Calculated properties

compound & symmetry & theory & volume [Å³/atom] & experiment \\
\hline
LaSbS2Br2 & P21/c & MS2 & 28.9 & volume = 28.48 Å³/atom (diffraction) \\
Ba4Ru3O10 & Cmce & revTPSS & 14.7 & - \\